First-principles data

| Crystal | Symmetry | Case | experiment | Theory | Remark | Result |
|---|---|---|---|---|---|---|
| UPd5Al2 | I4/mmm | +2.25% biaxial strain in the (110) plane | - | PBEsol+SOC | - | density of states within about 0.2 eV of the Fermi level 1.063 states/eV per atom; largest spin moment on one atom 1.644 μB; largest orbital moment on one atom, in size 2.915 μB |
| NbFe₂Ni₅ | I4/mmm | on the lattice of CrFe2Ni5 | - | r2SCAN | doubtful: it relaxed to a cell whose proportions differ from the given one's by over 8% | density of states within about 0.2 eV of the Fermi level 0.661 states/eV per atom; spin polarisation near the Fermi level -73.47 %; shear modulus (Hill average) 79.26 GPa; Young's modulus (Hill average) 212.7 GPa; elastic constant C11 305.6 GPa; elastic constant C12 138.1 GPa |
| ZnP₂ | R3m | -1% biaxial strain in the (11-20) plane | - | HSE06 | - | density of states within about 0.2 eV of the Fermi level 0.266 states/eV per atom; mean Fermi velocity 11.10 10⁵ m/s |
| WC-type MoN | - | - | MoN (P63mc): shear modulus 190 GPa (ultrasonic sound velocities) | LDA | - | density of states within about 0.2 eV of the Fermi level 0.517 states/eV per atom; mean Fermi velocity 6.525 10⁵ m/s; shear modulus (Hill average) 194.8 GPa; Young's modulus (Hill average) 502.0 GPa; elastic constant C11 673.4 GPa; elastic constant C12 202.7 GPa |
| BaSr₃Pd | I4mm | - | - | AM05 | - | density of states within about 0.2 eV of the Fermi level 0.709 states/eV per atom |
| LaPd₅ | F4̄3m | - | - | PBEsol | - | density of states within about 0.2 eV of the Fermi level 0.879 states/eV per atom; shear modulus (Hill average) 42.98 GPa; Young's modulus (Hill average) 117.4 GPa; elastic constant C11 192.0 GPa; elastic constant C12 122.0 GPa; elastic constant C44 49.33 GPa |
| Ti₃Mo₂C₂N₃ | R3m | at 16 GPa | - | r²SCAN+rVV10 | doubtful: the average over energy may be far from the value at the Fermi level itself, and can even change the other way | density of states within about 0.2 eV of the Fermi level 0.394 states/eV per atom |
| Mo | Im3̄m | +2.4% uniaxial strain along [001] | - | r2SCAN | - | density of states within about 0.2 eV of the Fermi level 0.577 states/eV per atom; mean Fermi velocity 8.219 10⁵ m/s; uniaxial stress, positive in tension 9.571 GPa |
| ZrIrNiSn | R3m | -2.4% uniaxial strain along [11-20] | - | HSE06 | - | density of states within about 0.2 eV of the Fermi level 0.478 states/eV per atom; mean Fermi velocity 5.054 10⁵ m/s |
| Zr₂TiGe₆ | C222 | - | - | HSEsol | - | density of states within about 0.2 eV of the Fermi level 0.340 states/eV per atom |
| In2Ga3As2Bi3 | Imm2 | -0.75% biaxial strain in the (001) plane | - | SOGGA | - | density of states within about 0.2 eV of the Fermi level 0.117 states/eV per atom |
| La₂Ir₃CuGa₄ | P4̄m2 | - | - | rev-vdW-DF2 | - | density of states within about 0.2 eV of the Fermi level 0.706 states/eV per atom |
| CrV₂NbN₄ | C2/m | - | - | r2SCAN | - | density of states within about 0.2 eV of the Fermi level 0.514 states/eV per atom; spin polarisation near the Fermi level 35.28 %; largest spin moment on one atom 2.362 μB |
| Sc₅P₄S | I4/mmm | - | - | HISS | - | density of states within about 0.2 eV of the Fermi level 0.147 states/eV per atom |
| FeCo4Pd | P6/mmm | - | - | HISS | - | density of states within about 0.2 eV of the Fermi level 0.322 states/eV per atom; spin polarisation near the Fermi level -36.33 %; largest spin moment on one atom 3.336 μB |
| FeCoPtNi | P2/m | -1% biaxial strain in the (100) plane | - | vdW-DF-C09 | - | density of states within about 0.2 eV of the Fermi level 0.893 states/eV per atom; mean Fermi velocity 3.282 10⁵ m/s; spin polarisation near the Fermi level -53.96 %; largest spin moment on one atom 2.802 μB |
| RuZrNbN₂ | R3m | - | - | HSE06 | - | density of states within about 0.2 eV of the Fermi level 0.404 states/eV per atom |
| MoCrGaC | P3̄m1 | - | - | LDA | - | density of states within about 0.2 eV of the Fermi level 0.782 states/eV per atom |
| ordered Hf₁.₅Ti₀.₅Ru | Amm2 | - | - | BLYP | - | density of states within about 0.2 eV of the Fermi level 0.913 states/eV per atom |
| Pt₆Ag₂Zn | Fmmm | +2.4% biaxial strain in the (001) plane | - | r²SCAN+SOC | - | density of states within about 0.2 eV of the Fermi level 0.833 states/eV per atom |
| A15 Mo₃Ge | Pm3̄n | at 3 GPa | - | LDA | - | density of states within about 0.2 eV of the Fermi level 0.508 states/eV per atom |
| ordered Zr₁.₅Ti₀.₅CSn | P3m1 | +3.6% uniaxial strain along [11-20] | - | r2SCAN | - | density of states within about 0.2 eV of the Fermi level 0.410 states/eV per atom; energy relative to the unstrained cell 13.12 meV/atom; uniaxial stress, positive in tension 6.768 GPa |
| ScPtAuCu | Pmmm | - | - | HSE06 | - | density of states within about 0.2 eV of the Fermi level 0.377 states/eV per atom; mean Fermi velocity 6.434 10⁵ m/s |
| rock-salt CdTe | Fm-3m | -1.5% biaxial strain in the (111) plane | - | HSE06 | - | density of states within about 0.2 eV of the Fermi level 0.306 states/eV per atom; mean Fermi velocity 5.447 10⁵ m/s; energy relative to the unstrained cell 2.854 meV/atom; mean in-plane stress, positive in tension -1.248 GPa |